Calculated properties

At the DFT-LDA level, Cd2SeTe (space group P-4m2) shows a polycrystalline shear modulus in the Voigt-Reuss-Hill approximation of 15.54 GPa, an isotropic Young's modulus in the Voigt–Reuss–Hill (VRH) scheme of 42.27 GPa, a Poisson's ratio νH in the Hill approximation of 0.360, a speed of sound (longitudinal, polycrystalline) of 3.474 km s⁻¹ and a transverse sound velocity vt of the polycrystalline aggregate of 1.625 km s⁻¹.
At the PBE+D3(BJ) level, HgPb2S2Te (space group P3m1) shows a polycrystalline shear modulus in the Voigt-Reuss-Hill approximation of 7.11 GPa, an isotropic Young's modulus in the Voigt–Reuss–Hill (VRH) scheme of 19.61 GPa, an elastic stiffness constant C11 of 63.64 GPa, an elastic stiffness constant C12 of 51.24 GPa, an elastic stiffness constant C13 of 7.17 GPa and an elastic stiffness constant C33 of 27.74 GPa.
According to PET-OMat-S (machine-learned potential), GaAuSTe (space group Pm) has a polycrystalline shear modulus in the Voigt-Reuss-Hill approximation of 7.73 GPa, an isotropic Young's modulus in the Voigt–Reuss–Hill (VRH) scheme of 19.94 GPa, a Poisson's ratio νH in the Hill approximation of 0.290, a speed of sound (longitudinal, polycrystalline) of 2.052 km s⁻¹, a transverse sound velocity vt of the polycrystalline aggregate of 1.116 km s⁻¹ and a θD^el of 121.3 K.
According to PET-MAD-S 1.6 (machine-learned potential), MoTiSi2 (space group Pmmm) has a polycrystalline shear modulus in the Voigt-Reuss-Hill approximation of 53.62 GPa, an isotropic Young's modulus in the Voigt–Reuss–Hill (VRH) scheme of 143.8 GPa, a Poisson's ratio νH in the Hill approximation of 0.341, a speed of sound (longitudinal, polycrystalline) of 6.162 km s⁻¹, a transverse sound velocity vt of the polycrystalline aggregate of 3.027 km s⁻¹ and a θD^el of 418.1 K.
At the rev-vdW-DF2 level, hafnium ditelluride (HfTe2) (space group Pa-3) shows a polycrystalline shear modulus in the Voigt-Reuss-Hill approximation of 27.15 GPa, an isotropic Young's modulus in the Voigt–Reuss–Hill (VRH) scheme of 72.08 GPa, a total energy relative to the octahedrally coordinated 1T polytype of 289.1 meV per atom, a Poisson's ratio νH in the Hill approximation of 0.327, a speed of sound (longitudinal, polycrystalline) of 3.602 km s⁻¹ and a transverse sound velocity vt of the polycrystalline aggregate of 1.825 km s⁻¹.
According to SevenNet-0 (machine-learned potential), ZrSi5C6 (space group P3m1) has a polycrystalline shear modulus in the Voigt-Reuss-Hill approximation of 72.11 GPa, an isotropic Young's modulus in the Voigt–Reuss–Hill (VRH) scheme of 193.3 GPa, an elastic stiffness constant C11 of 351.2 GPa, an elastic stiffness constant C12 of 138.7 GPa, an elastic stiffness constant C13 of 110.7 GPa and an elastic stiffness constant C33 of 390.9 GPa.
According to MACE-MPA-0 (machine-learned potential), HfGe2SiO8 (space group C2/m) has a polycrystalline shear modulus in the Voigt-Reuss-Hill approximation of 126.5 GPa and an isotropic Young's modulus in the Voigt–Reuss–Hill (VRH) scheme of 317.7 GPa.
According to PET-OMat-S+D3(BJ) (machine-learned potential), CdCaBr4 (space group C2/m) (on the lattice of CaCdCl4) has a polycrystalline shear modulus in the Voigt-Reuss-Hill approximation of 15.13 GPa and an isotropic Young's modulus in the Voigt–Reuss–Hill (VRH) scheme of 40.90 GPa.
According to CHGNet 0.3.0 (machine-learned potential), Sr3PBi (space group Pm-3m) has a polycrystalline shear modulus in the Voigt-Reuss-Hill approximation of 8.03 GPa, an isotropic Young's modulus in the Voigt–Reuss–Hill (VRH) scheme of 21.98 GPa, an elastic stiffness constant C11 of 60.80 GPa, an elastic stiffness constant C12 of 11.35 GPa, an elastic stiffness constant C44 of 2.88 GPa and a Poisson's ratio νH in the Hill approximation of 0.368.
According to MACE-MPA-0 (machine-learned potential), CaPdCoAs2 (space group I-4m2) has a polycrystalline shear modulus in the Voigt-Reuss-Hill approximation of 23.15 GPa, an isotropic Young's modulus in the Voigt–Reuss–Hill (VRH) scheme of 62.77 GPa and a highest Gamma-point phonon wavenumber of the calculated cell of 201.5 1/cm.
According to SevenNet-0 (machine-learned potential), Ge11Sn (space group Cm) has a polycrystalline shear modulus in the Voigt-Reuss-Hill approximation of 9.97 GPa, an isotropic Young's modulus in the Voigt–Reuss–Hill (VRH) scheme of 27.69 GPa, a Poisson's ratio νH in the Hill approximation of 0.389, a theoretical Vickers hardness (Hv, empirical model) of 1.505 GPa, a speed of sound (longitudinal, polycrystalline) of 3.275 km s⁻¹ and a transverse sound velocity vt of the polycrystalline aggregate of 1.395 km s⁻¹.
According to PET-OMat-S (machine-learned potential), Pt2FeMn (space group Pmmm) has a polycrystalline shear modulus in the Voigt-Reuss-Hill approximation of 134.6 GPa and an isotropic Young's modulus in the Voigt–Reuss–Hill (VRH) scheme of 345.4 GPa.
According to PET-OMat-S (machine-learned potential), GaAuScY (space group F-43m) has a polycrystalline shear modulus in the Voigt-Reuss-Hill approximation of 14.27 GPa, an isotropic Young's modulus in the Voigt–Reuss–Hill (VRH) scheme of 40.38 GPa, an elastic stiffness constant C11 of 102.6 GPa, an elastic stiffness constant C12 of 67.27 GPa, an elastic stiffness constant C44 of 12.38 GPa and a Poisson's ratio νH in the Hill approximation of 0.415.
According to GFN1-xTB (tight binding), Ga5InP3As3 (space group Pm) has a polycrystalline shear modulus in the Voigt-Reuss-Hill approximation of 30.78 GPa and an isotropic Young's modulus in the Voigt–Reuss–Hill (VRH) scheme of 79.77 GPa.
At the GGA-PBEsol level, cinnabar cadmium telluride (on the lattice of HgTe) shows a polycrystalline shear modulus in the Voigt-Reuss-Hill approximation of 17.34 GPa, an isotropic Young's modulus in the Voigt–Reuss–Hill (VRH) scheme of 44.45 GPa, an elastic stiffness constant C11 of 50.67 GPa, an elastic stiffness constant C12 of 16.14 GPa, an elastic stiffness constant C13 of 28.86 GPa and an elastic stiffness constant C33 of 66.30 GPa. When unstrained CdTe (F-43m) is measured, the shear modulus is 14.2 GPa. When unstrained CdTe (zincblende, F-43m) is measured, the Young's modulus is 37 GPa.
At the MACE-MPA-0 (machine-learned potential) level, Nb2ZrH4 (space group I4_1/a) shows a polycrystalline shear modulus in the Voigt-Reuss-Hill approximation of 64.57 GPa, an isotropic Young's modulus in the Voigt–Reuss–Hill (VRH) scheme of 172.9 GPa, an elastic stiffness constant C11 of 266.0 GPa, an elastic stiffness constant C12 of 144.1 GPa, an elastic stiffness constant C13 of 135.2 GPa and an elastic stiffness constant C33 of 249.5 GPa.
According to SevenNet-0 (machine-learned potential), cubic perovskite potassium manganese fluoride (space group Pm-3m) has a polycrystalline shear modulus in the Voigt-Reuss-Hill approximation of 26.55 GPa, an isotropic Young's modulus in the Voigt–Reuss–Hill (VRH) scheme of 68.55 GPa, a Poisson's ratio νH in the Hill approximation of 0.291, a speed of sound (longitudinal, polycrystalline) of 5.274 km s⁻¹, a transverse sound velocity vt of the polycrystalline aggregate of 2.865 km s⁻¹ and a θD^el of 381.6 K. In the lab, KMnF3 (Pm-3m) shows a shear modulus of 30.96 GPa (perovskite, single crystal, 298 K, Hill average of single-crystal constants, ultrasonic pulse), a Poisson's ratio of 0.294 (perovskite, single crystal, 298 K, Hill average of single-crystal constants, ultrasonic pulse), a longitudinal speed of sound of 5.581 km/s (cubic perovskite, 298 K, Hill average of single-crystal elastic constants, ultrasonic pulse), a transverse speed of sound of 3.014 km/s (perovskite, single crystal, 298 K, Hill average of single-crystal constants, ultrasonic pulse) and a Debye temperature of 418 K (295 K, from elastic constants).
According to PET-OMat-S (machine-learned potential), AlIn2Sb3 (space group P3m1) has a polycrystalline shear modulus in the Voigt-Reuss-Hill approximation of 19.14 GPa, an isotropic Young's modulus in the Voigt–Reuss–Hill (VRH) scheme of 49.35 GPa, an elastic stiffness constant C11 of 67.77 GPa, an elastic stiffness constant C12 of 26.51 GPa, an elastic stiffness constant C13 of 21.39 GPa and an elastic stiffness constant C33 of 76.87 GPa.
At the MACE-MPA-0 (machine-learned potential) level, MoNbTa (space group P3m1) shows a polycrystalline shear modulus in the Voigt-Reuss-Hill approximation of 55.46 GPa, an isotropic Young's modulus in the Voigt–Reuss–Hill (VRH) scheme of 154.1 GPa, an elastic stiffness constant C11 of 313.4 GPa, an elastic stiffness constant C12 of 195.4 GPa, an elastic stiffness constant C13 of 209.5 GPa and an elastic stiffness constant C33 of 251.9 GPa.
At the SevenNet-0 (machine-learned potential) level, Co3IrGeSi3 (space group Pm) shows a polycrystalline shear modulus in the Voigt-Reuss-Hill approximation of 61.54 GPa, an isotropic Young's modulus in the Voigt–Reuss–Hill (VRH) scheme of 166.6 GPa, a Poisson's ratio νH in the Hill approximation of 0.354, a speed of sound (longitudinal, polycrystalline) of 5.634 km s⁻¹, a transverse sound velocity vt of the polycrystalline aggregate of 2.680 km s⁻¹ and a θD^el of 384.3 K.
According to PET-OMat-S (machine-learned potential), Pd4LaGd (space group F-43m) has a polycrystalline shear modulus in the Voigt-Reuss-Hill approximation of 33.66 GPa, an isotropic Young's modulus in the Voigt–Reuss–Hill (VRH) scheme of 91.77 GPa, an elastic stiffness constant C11 of 143.6 GPa, an elastic stiffness constant C12 of 95.84 GPa and an elastic stiffness constant C44 of 42.38 GPa.
According to PET-OMAD-S (machine-learned potential), Cd5SeTe4 (space group R3m) has a polycrystalline shear modulus in the Voigt-Reuss-Hill approximation of 13.79 GPa, an isotropic Young's modulus in the Voigt–Reuss–Hill (VRH) scheme of 37.23 GPa, an elastic stiffness constant C11 of 63.46 GPa, an elastic stiffness constant C12 of 31.53 GPa, an elastic stiffness constant C13 of 28.40 GPa and an elastic stiffness constant C33 of 68.52 GPa.
According to PET-OMAD-S (machine-learned potential), Al3NPAs (space group P3m1) has a polycrystalline shear modulus in the Voigt-Reuss-Hill approximation of 36.36 GPa, an isotropic Young's modulus in the Voigt–Reuss–Hill (VRH) scheme of 96.23 GPa, an elastic stiffness constant C11 of 128.5 GPa, an elastic stiffness constant C12 of 66.03 GPa, an elastic stiffness constant C13 of 58.13 GPa and an elastic stiffness constant C33 of 207.7 GPa.
According to GGA-PBEsol, InGa2Sb3 (space group I-4m2) (remark: doubtful) has a polycrystalline shear modulus in the Voigt-Reuss-Hill approximation of 24.54 GPa, an isotropic Young's modulus in the Voigt–Reuss–Hill (VRH) scheme of 62.97 GPa, an elastic stiffness constant C11 of 82.32 GPa, an elastic stiffness constant C12 of 26.02 GPa, an elastic stiffness constant C13 of 36.11 GPa and an elastic stiffness constant C33 of 73.89 GPa.
According to GGA-PBEsol, Be3HgS2Se2 (space group Pmm2) has a polycrystalline shear modulus in the Voigt-Reuss-Hill approximation of 40.22 GPa, an isotropic Young's modulus in the Voigt–Reuss–Hill (VRH) scheme of 103.0 GPa, a Poisson's ratio νH in the Hill approximation of 0.280, a speed of sound (longitudinal, polycrystalline) of 5.036 km s⁻¹ and a transverse sound velocity vt of the polycrystalline aggregate of 2.783 km s⁻¹.
At the EAM (force field) level, Cu4Ti3Al (space group Im-3m) shows a polycrystalline shear modulus in the Voigt-Reuss-Hill approximation of 22.31 GPa, an isotropic Young's modulus in the Voigt–Reuss–Hill (VRH) scheme of 62.09 GPa, an elastic stiffness constant C11 of 96.13 GPa, an elastic stiffness constant C12 of 95.04 GPa, an elastic stiffness constant C44 of 71.75 GPa and a Poisson's ratio νH in the Hill approximation of 0.392.
At the GGA-PBE level, rutile SnO2 (space group P42/mnm) shows a polycrystalline shear modulus in the Voigt-Reuss-Hill approximation of 76.90 GPa, an isotropic Young's modulus in the Voigt–Reuss–Hill (VRH) scheme of 197.3 GPa, an elastic stiffness constant C11 of 182.6 GPa, an elastic stiffness constant C12 of 128.3 GPa and an elastic stiffness constant C13 of 109.1 GPa. In the lab, SnO2 (P42/mnm) shows a shear modulus of 98 GPa (polycrystal, 293 K), a Young's modulus of 233 GPa, a C11 of 261.7 GPa (cassiterite (rutile structure), 298 K), a C12 of 177.2 GPa (single crystal) and a C13 of 156 GPa (single crystal, ultrasonic pulse superposition).
According to PET-OMat-S (machine-learned potential), SnAlLa6 (space group P4/mmm) has a polycrystalline shear modulus in the Voigt-Reuss-Hill approximation of 19.23 GPa, an isotropic Young's modulus in the Voigt–Reuss–Hill (VRH) scheme of 49.50 GPa, an elastic stiffness constant C11 of 53.49 GPa, an elastic stiffness constant C12 of 30.30 GPa, an elastic stiffness constant C13 of 31.25 GPa and an elastic stiffness constant C33 of 56.48 GPa.
According to PW91, cubic copper(I) selenide (space group Fm-3m) has a polycrystalline shear modulus in the Voigt-Reuss-Hill approximation of 8.12 GPa, an isotropic Young's modulus in the Voigt–Reuss–Hill (VRH) scheme of 23.68 GPa, an elastic stiffness constant C11 of 97.63 GPa, an elastic stiffness constant C12 of 92.20 GPa, an elastic stiffness constant C44 of 16.22 GPa and a Poisson's ratio νH in the Hill approximation of 0.458.
According to rev-vdW-DF2, 3R-WSe2 (space group R3m) has a polycrystalline shear modulus in the Voigt-Reuss-Hill approximation of 35.61 GPa, an isotropic Young's modulus in the Voigt–Reuss–Hill (VRH) scheme of 86.31 GPa, an elastic stiffness constant C11 of 191.3 GPa, an elastic stiffness constant C12 of 38.81 GPa and an elastic stiffness constant C13 of 14.16 GPa. As measured, WSe2 (P63/mmc) has a Young's modulus of 258.6 GPa (monolayer).
According to MACE-MPA-0 (machine-learned potential), Ta2LiNaSe6 (space group Cmmm) has a polycrystalline shear modulus in the Voigt-Reuss-Hill approximation of 25.61 GPa, an isotropic Young's modulus in the Voigt–Reuss–Hill (VRH) scheme of 67.61 GPa, a Poisson's ratio νH in the Hill approximation of 0.320, a speed of sound (longitudinal, polycrystalline) of 4.023 km s⁻¹, a transverse sound velocity vt of the polycrystalline aggregate of 2.070 km s⁻¹ and a θD^el of 239.1 K.
According to PET-MAD-S 1.6 (machine-learned potential), Nb5TiN6 (space group P-6m2) has a polycrystalline shear modulus in the Voigt-Reuss-Hill approximation of 184.4 GPa, an isotropic Young's modulus in the Voigt–Reuss–Hill (VRH) scheme of 438.9 GPa, an elastic stiffness constant C11 of 488.9 GPa, an elastic stiffness constant C12 of 153.7 GPa, an elastic stiffness constant C13 of 61.90 GPa and an elastic stiffness constant C33 of 590.3 GPa.